Computed values

DFT-PBEsol predicts that Sn on the As site in Sr2CuAsO6 (Fm-3m) (1 in 4) has a lattice parameter a of 7.738 Å, a doped-site bond distance d_avg, averaged over the 6 nearest neighbours of 2.017 Å and a ΔV/V (per-atom volumes) of 2.531 %.
DFT-PBEsol predicts that Cs substituting for Ba in BaSn2 (P-3m1) (11.1% Cs) has a lattice parameter a of 4.688 Å, a unit-cell parameter c of 5.483 Å and a doped-site bond distance d_avg, averaged over the 6 nearest neighbours of 3.534 Å.
DFT-r2SCAN predicts that Hf8N5 (P-4m2) has a lattice parameter a of 4.485 Å and a unit-cell parameter c of 9.139 Å.
PBE+D3(BJ) gives Re on the Ta site in TaMoS2Se2 (P-6m2) (1 in 4) a lattice parameter a of 3.263 Å, a unit-cell parameter c of 12.32 Å, a doped-site bond distance d_avg, averaged over the 6 nearest neighbours of 2.414 Å and a ΔV/V (per-atom volumes) of -1.466 %.
DFT-PBEsol predicts that Ga on the Si site in 2H-SiC (1 in 18) has a lattice parameter a of 3.085 Å, a unit-cell parameter c of 5.079 Å, a doped-site bond distance d_avg, averaged over the 4 nearest neighbours of 1.996 Å and a ΔV/V (per-atom volumes) of 1.044 %.
DFT-PBE gives gallium aluminum phosphide (Ga2AlP3) (Cm) a lattice parameter a of 6.743 Å, a cell length b of 11.68 Å and a unit-cell parameter c of 3.895 Å.
DFT-PBE gives Zn on the Ni site in LaNiBN (P4/nmm) (1 in 8) a lattice parameter a of 3.740 Å, a unit-cell parameter c of 7.582 Å, a doped-site bond distance d_avg, averaged over the 4 nearest neighbours of 2.243 Å and a ΔV/V (per-atom volumes) of 1.226 %.
DFT-PBEsol gives Si4C3Ge (Cm) a lattice parameter a of 12.32 Å, a cell length b of 3.194 Å, a unit-cell parameter c of 5.763 Å, a crystal density of 3.650 g/cc, an average distance from each atom to its closest neighbor of 1.957 Å and a β (conventional cell) of 117.5 deg.
DFT-PBEsol predicts that P substituting for C in Ti2CN (R-3m) (1 in 7) has a lattice parameter a of 3.040 Å, a unit-cell parameter c of 14.91 Å, a doped-site bond distance d_avg, averaged over the 6 nearest neighbours of 2.304 Å and a ΔV/V (per-atom volumes) of 3.742 %.
DFT-PBEsol predicts that SiGe (Cm) (under -1% of biaxial strain in the (10-10) plane ({211} on the underlying cubic axes)) has a lattice parameter a of 6.823 Å, a cell length b of 3.892 Å and a unit-cell parameter c of 9.521 Å.
DFT-PBE predicts that SnSi5Ge6 (P3m1) has a lattice parameter a of 4.038 Å and a unit-cell parameter c of 19.78 Å.
DFT-PBE predicts that t-HfO2 has a lattice parameter a of 3.589 Å, a unit-cell parameter c of 5.228 Å, a crystal density of 10.38 g/cc, an average distance from each atom to its closest neighbor of 2.064 Å and a shortest interatomic contact of 2.064 Å. Experimentally, HfO2 (phase not stated) has a density of 10.108 g/cm³ (X-ray diffraction).
DFT-PBE predicts that Si6C5Ge (Cm) has a lattice parameter a of 10.85 Å, a cell length b of 3.191 Å, a unit-cell parameter c of 9.545 Å and a β (conventional cell) of 115.9 deg.
DFT-PBEsol predicts that CaGa (Cmcm) has a lattice parameter a of 3.948 Å, a cell length b of 11.50 Å, a unit-cell parameter c of 4.405 Å, a crystal density of 3.648 g/cc, an average distance from each atom to its closest neighbor of 2.899 Å and a shortest interatomic contact of 2.703 Å. In the lab, CaGa (Cmcm) shows a = 4.193, b = 11.447, c = 4.385 Å (diffraction, on the paper's own axes).
DFT-PBE predicts that Si2CSn (R3m) has a lattice parameter a of 3.722 Å, a unit-cell parameter c of 18.39 Å, a crystal density of 4.221 g/cc, an average distance from each atom to its closest neighbor of 2.099 Å and a mean separation ⟨d⟩ between tin and its 3 closest neighbors of 2.271 Å.
DFT-PBE predicts that hafnium tin oxide (HfSnO4) (Cmmm) (under +1.6% of biaxial strain in the (100) plane ({110} on the underlying tetragonal axes)) has a lattice parameter a of 6.801 Å, a cell length b of 7.008 Å and a unit-cell parameter c of 3.274 Å.